Simulation summary

monoclinic Ba2SiO4 [No. 11], (010) surface plane, 5.7 Å thin film by r2SCAN+D4 → ionization potential 4.34 eV
orthorhombic MgSi2O5 [No. 63], (001) surface plane, 19.2 Å thin film by PBEsol → ionization potential 7.35 eV
C [Fd-3m], (111) surface, 6.2 Å film, hydrogen-capped by SCAN → ionization potential 3.95 eV
monoclinic MnNaRb2O4 [No. 11], (010) surface plane, 5.9 Å thin film by HSEsol → ionization potential 4.79 eV
triclinic Te2O3F2 [No. 2], sheet, 2 ML by TASK → ionization potential 7.46 eV
BiSb2GaSe6, sheet by PBEsol → ionization potential 5.30 eV
monoclinic K5H3F2 [No. 12], (110) surface plane, 14.6 Å thin film by PBEsol → ionization potential 3.45 eV
monoclinic HfSeTe [No. 11], sheet, 1L by r2SCAN+D3(BJ) → ionization potential 5.06 eV
rutile TiO2 [P42/mnm], (001) surface, 5.9 Å film by r²SCAN → ionization potential 7.11 eV [experiment: ionisation energy 7.36 eV (single crystal, (001) face, photoelectron spectroscopy)]
cubic PdFr2H6 [No. 225], (110) surface plane, 6.4 Å thin film by MS1 → ionization potential 5.16 eV
trigonal SnLaSbO6 [No. 149], (11-20) surface plane, 8.0 Å thin film by r²SCAN → ionization potential 7.14 eV
monoclinic GaTaOCl4 [No. 5], sheet, 3 ML by LDA → ionization potential 7.13 eV